Q: What does GW (G0W0 from LDA) give for cubic SrTiO3 (space group Pm-3m) (+2% biaxial strain in the (111) plane, other dimensions held)?
A: The computed min. direct gap is 3.437 eV.
Experimentally, unstrained SrTiO3 (Pm-3m) has a smallest direct gap of 3.85 eV (spectroscopic ellipsometry at room temperature).

Task: estimate the MACE-MPA-0 (machine-learned potential) result for thiospinel Ti₂CuS₄.
Answer: V/N 18.1 Å3/atom
When it is measured, the volume is 17.89 Å³/atom (293 K, diffraction).

Q: What does MS2 give for tetragonal ordered ZnSe₀.₂₅Te₀.₇₅ (space group P4mm, #99)?
A: The computed bandgap is 0.64 eV.

Q: What does PET-OMAD-S (machine-learned potential) give for trigonal TaSiC₂ (space group P3m1, #156)?
A: The G_VRH is 88.35 GPa, the polycrystalline Young's modulus (Hill) is 232.4 GPa, the C11 is 361.6 GPa, the C12 is 119.8 GPa, the C13 is 127.0 GPa and the C33 is 421.8 GPa.

Q: What does HSE03 give for orthorhombic FeAgF₄ (space group Cmmm, #65) ([100] axis strained uniaxially by -1.5%)?
A: The computed bandgap is 1.86 eV.

Task: estimate the DFT (PBEsol) result for rhombohedral CoIr (space group R3̄m, #166) (-2.4% (112̄0) biaxial strain).
Answer: V/N 12.0 Å3/atom

Task: estimate the revTPSS result for tetragonal CoMnLi₂As₂ (space group P4̄m2, #115) (-1.2% (001) biaxial strain) (remark: doubtful).
Answer: average DOS within approximately ±0.2 eV of the Fermi level 0.463 states/eV per atom, spin polarization near the Fermi level 18.94 % and largest atomic spin magnetic moment 2.895 Bohr magnetons

Task: estimate the DFT (PBEsol) result for cubic IrLiCs₂C₆N₆ (space group Fm3̄m, #225) (+3.6% (001) biaxial strain) (remark: doubtful).
Answer: directionally averaged hole effective mass (harmonic mean) 2.280 mₑ

Task: estimate the PBE+D3(BJ) result for a sheet of CdCl2.
Answer: ionization energy 8.03 eV

Q: What does DFT (PBEsol) give for tetragonal TiPbLi₂O₄ (space group I4̄m2, #119) (under 4 GPa)?
A: The V/N is 11.9 Å3/atom.

Q: What does DFT (PBE) give for rhombohedral GaLaO₃ ([0001] axis strained uniaxially by +0.75%)?
A: The cell parameter a is 5.586 Å, the c-axis lattice parameter is 13.56 Å, the mass per unit volume is 6.977 g/cc, the ⟨d_NN⟩ is 2.087 Å, the shortest La–neighbor distance in the first coordination shell is 2.410 Å and the distance from lanthanum to the furthest atom in its first coordination sphere is 2.410 Å.
Experiment gives unstrained GaLaO3 (high-temperature, LaAlO3 type, R-3c) a = 5.579, c = 13.54 Å (high-temperature phase, hexagonal axes). Experiment gives unstrained GaLaO3 (perovskite, Pnma) a density of 7.208 g/cm³ (from unit-cell volume).

Q: What does PET-MAD-S 1.6+D3(BJ) (machine-learned potential) give for PtS2 (space group P-3m1) (+1.6% biaxial strain in the (0001) plane, other dimensions held) (remark: doubtful: it relaxed to a cell whose proportions differ from the given one's by over 8%)?
A: The E(ε) − E(0) is 6.697 meV/atom and the average in-plane stress (tensile positive) is 3.535 GPa.

Task: estimate the DFT (PBEsol) result for ZrO2 (space group Pca21) (-1% biaxial strain in the (001) plane).
Answer: cell parameter a 5.204 Å, lattice constant b 5.000 Å, c-axis lattice parameter 5.105 Å, mass per unit volume 6.162 g/cc, ⟨d_NN⟩ 2.058 Å and shortest O–neighbor distance in the first coordination shell 2.026 Å
As measured, ZrO2 (Pca21) has a = 5.26, b = 5.068, c = 5.077 Å (diffraction, on the paper's own axes). As measured, unstrained ZrO2 (monoclinic, P21/c) has a density of 5.83 g/cm³.

Task: estimate the DFT (r2SCAN) result for β′-ZnAg.
Answer: V/N 15.6 Å3/atom
Experimentally, ZnAg (Pm-3m) has a volume of 15.72 Å³/atom (diffraction).

Q: What does optB88-vdW give for MoReSe4 (space group P-6m2) (remark: doubtful: it includes the strain energy of another functional's geometry)?
A: The ΔE_f is -0.35 eV/atom.

Q: What does DFT (PBEsol) give for VHf2NbC4 (space group Pmmm) (-1% biaxial strain in the (001) plane)?
A: The computed bandgap is 0.00 eV.

Q: What does PBE+D3(BJ) give for tetragonal AgCs₂SbI₆ (space group P4/mmm, #123) (under 2 GPa)?
A: The V/N is 40.1 Å3/atom.

Task: estimate the PET-MAD-S 1.6 (machine-learned potential) result for Sn2AlBiO6 (space group Fm-3m) (at 6 GPa).
Answer: V/N 12.2 Å3/atom

Task: estimate the DFT (PBEsol) result for tetragonal Mo₅Si₃ (space group I4/mcm, #140) (+4.5% biaxial (110) strain at constant perpendicular cell length).
Answer: average DOS within approximately ±0.4 eV of the Fermi level 0.727 states/eV per atom, E(ε) − E(0) 92.26 meV/atom and average in-plane stress (tensile positive) 21.04 GPa

Q: What does TPSS give for cubic WSi₂ (space group Fm3̄m, #225)?
A: The average DOS within approximately ±0.2 eV of the Fermi level is 0.738 states/eV per atom and the Fermi velocity averaged over the Fermi surface is 5.001 10⁵ m/s.

Task: estimate the RPBE result for hexagonal Ta₅N₆ (space group P6₃/mcm, #193).
Answer: computed bandgap 0.00 eV

Q: What does DFT (PBE) give for orthorhombic V₃TaO₈ (space group Cmmm, #65) (in the unit cell of TaNb₃O₈)?
A: The average DOS within approximately ±0.4 eV of the Fermi level is 0.520 states/eV per atom, the spin polarization near the Fermi level is 97.92 % and the largest atomic spin magnetic moment is 1.390 Bohr magnetons.

Q: What does DFT (PBEsol) give for a sheet of MoVS4?
A: The cell parameter a is 3.137 Å, the lattice constant b is 5.445 Å, the ⟨d_NN⟩ is 2.344 Å and the thickness d from the bottommost to the topmost atom is 3.055 Å.

Q: What does rev-vdW-DF2 give for hexagonal GaBN₂ (space group P6̄2m, #189) (under 1 GPa)?
A: The computed min. direct gap is 2.309 eV.